PBEsol gives PtAgCu$_{2}$ (P2/m, No. 10) (+2% equibiaxial strain in (001), other strain components zero) an electronic density of states near the Fermi level (within about 0.2 eV) of 0.341 states/eV per atom, a mean Fermi velocity ⟨v$_{F}$⟩ of 7.408 10⁵ m/s, an energy difference ΔE with respect to the unstrained lattice of 12.96 meV atom⁻¹ and an average in-plane stress (tensile positive) of 7.182 GPa.
PBE+D3 gives ordered In$_{0.5}$Ga$_{0.5}$S (P-6m2, No. 187) (+2% (0001) biaxial strain) a conduction-band effective mass of 0.13 m_e.
LDA gives ZrSSe (P21/m) (remark: doubtful: it includes the strain energy of another functional's geometry) a ΔE$_{f}$ of -1.6 eV atom⁻¹.
Experiment gives unstrained CdSnO3 (Pnma) an optical gap of 3.0 eV (at an unstated temperature). PBE predicts that CdSnO$_{3}$ (C2/m, No. 12) (+1% (001) biaxial strain) has a theoretical E$_{g}$^dir of 0.529 eV.
PET-OMat-S (machine-learned potential) gives CdSbAlS$_{4}$ (I-4, No. 82) (external pressure of 4.5 GPa) an atomic volume of 23 Å³/atom.
PBEsol gives α-B (R-3m) (+3% uniaxial strain along [1-100], other dimensions held) (remark: without LO-TO splitting) a highest phonon wavenumber at q = 0 (without LO–TO splitting) of 1160 1/cm.
PBEsol gives GeSiN2O (P21) a length of lattice vector a of 5.389 Å, a lattice constant b of 5.000 Å, a c-axis lattice parameter of 5.403 Å, a density of 3.698 g/cc, a mean nearest-neighbour distance of 1.707 Å and an angle β between the conventional lattice vectors a and c of 116.8 deg.
LDA predicts that Zr$_{2}$Co$_{21}$B$_{6}$ (Fm-3m, No. 225) has an electronic density of states near the Fermi level (within about 0.4 eV) of 1.185 states/eV per atom, a spin polarization around the Fermi energy of -38.02 % and a highest spin magnetic moment among all atomic sites of 1.517 μB.
PBE gives a 2D sheet of ordered Zr$_{0.5}$Ti$_{0.5}$SSe (uniaxial strain of +2% parallel to the shortest primitive vector, no Poisson relaxation) (remark: doubtful) an electron affinity of 5.4 eV.
Experiment gives LuIn3 (Pm-3m) a volume of 23.59 Å³/atom (diffraction). CHGNet 0.3.0 (machine-learned potential) predicts that LuIn$_{3}$ (Pm-3m, No. 221) has an atomic volume of 24 Å³/atom.
PBE+SOC gives ordered Ba$_{0.25}$Ca$_{0.75}$ (Fm-3m, No. 225) (remark: doubtful) an electronic density of states near the Fermi level (within about 0.2 eV) of 1.581 states/eV per atom and a mean Fermi velocity ⟨v$_{F}$⟩ of 2.150 10⁵ m/s.
PBE gives ordered InP$_{0.25}$As$_{0.5}$Sb$_{0.25}$ (P3m1, No. 156) (ordered P3m1 structure with 10% unlike-atom pairs) (remark: doubtful: it includes the strain energy of another functional's geometry) a relative energy vs. the P3m1 ordering with 20% heteroatomic pairs of 0.059 meV atom⁻¹.
PET-OMat-S (machine-learned potential) gives Ge2SSe (R-3m) a bulk elastic modulus of 58 GPa.
rigid-ion Morse (force field) predicts that tetragonal rutile SnO$_{2}$ (+1.5% axial strain along [100] at fixed cross-section) has a min. optical phonon freq. at Γ (imag. as negative) of 169.8 1/cm.
When CuS (P63/mmc) is measured, the formation enthalpy is -53.1 kJ/mol (298 K). SevenNet-0 (machine-learned potential) predicts that CuS (P4$_{2}$/mmc, No. 131) has a ΔE$_{f}$ of -0.1 eV atom⁻¹.
LDA gives Mg5Se2Te3 (R-3m) a density of 4.803 g/cc, a mean nearest-neighbour distance of 2.815 Å, a length of lattice vector a of 4.016 Å, a c-axis lattice parameter of 49.16 Å and an average nearest-neighbor distance at the 6-coordinate Mg site of 2.841 Å.
MACE-MPA-0 (machine-learned potential) gives Zr3TaTi4Si8 (Pmm2) a min. optical phonon freq. at Γ (imag. as negative) of -44.90 1/cm.
In experiments on GaP (F-43m), the electron mass is 0.25 m_e (n-type, cyclotron mass, B along [100], pulsed-field cyclotron resonance). LDA predicts that GaP (uniaxial [110] strain of +2%) has a conduction-band effective mass of 0.31 m_e.
LDA gives ordered Sn$_{0.75}$Ge$_{0.25}$O (Cm, No. 8) (external pressure of 4 GPa) a conduction-band effective mass of 0.26 m_e.
PBE gives LaLuSe3 (P21/m) a ΔE$_{f}$ of -1.9 eV atom⁻¹.
PET-OMat-S (machine-learned potential) gives L12 ScAl$_{3}$ (+0.75% (001) biaxial strain) an atomic volume of 17 Å³/atom.
In the lab, In0.75Ga0.25P (P63mc) shows a band gap of 1.6 eV (nanostructure, 10 K, photoluminescence assigned to band-to-band emission). r²SCAN+D3(BJ) predicts that ordered In$_{0.75}$Ga$_{0.25}$P (P-43m, No. 215) (uniaxial [110] strain of -1.2%) has a theoretical E$_{g}$^dir of 1.266 eV.
PBEsol predicts that β-Na$_{3}$PS$_{4}$ (+4.5% axial strain along [111] at fixed cross-section) has a static dielectric constant of 14.
PBE gives ordered Ba$_{0.5}$Sr$_{0.5}$TaO$_{3}$ (Amm2, No. 38) an atomic volume of 14 Å³/atom.
TPSS predicts that YNbO$_{4}$ (P2$_{1}$, No. 4) (-3% equibiaxial strain in (001), other strain components zero) has a m$_{h}$* (harmonic average over directions) of 2.361 m_e, an energy difference ΔE with respect to the unstrained lattice of 29.94 meV atom⁻¹ and an average in-plane stress (tensile positive) of -13.54 GPa.
r2SCAN gives rutile-type TaO$_{2}$ (+1% equibiaxial strain in (001), other strain components zero) an electronic density of states near the Fermi level (within about 0.2 eV) of 0.351 states/eV per atom, an energy difference ΔE with respect to the unstrained lattice of 4.522 meV atom⁻¹ and an average in-plane stress (tensile positive) of 6.530 GPa.
r2SCAN predicts that a 2D sheet of H$_{2}$CdO$_{2}$ (ε$_{biax}$ = +2% in plane) (remark: without LO-TO splitting) has a highest phonon wavenumber at q = 0 (without LO–TO splitting) of 3850 1/cm.
When ZnSnP2 (I-42d) is measured, the formation enthalpy is -86.6 kJ/mol. PBEsol predicts that chalcopyrite ZnSnP$_{2}$ (I-42d, No. 122) (remark: doubtful: it includes the strain energy of another functional's geometry) has a ΔE$_{f}$ of -0.2 eV atom⁻¹.
PBE predicts that HfAuGa (P-6m2, No. 187) (+4.5% equibiaxial strain in (0001), other strain components zero) has a mean nearest-neighbour distance of 2.836 Å, a shortest bond length from Ga to its first coordination sphere of 2.707 Å and a first-shell Ga bond distance (max.) of 2.707 Å.
revPBE gives FeCo$_{9}$ (P-6m2, No. 187) a theoretical band-gap energy of 0.0 eV.
PET-MAD-S 1.6 (machine-learned potential) predicts that B20 CoGe (external pressure of 2 GPa) has an atomic volume of 12 Å³/atom.
PBE predicts that Nd2Mn3Ga9 (Cmcm) has a ΔE$_{f}$ of -0.3 eV atom⁻¹.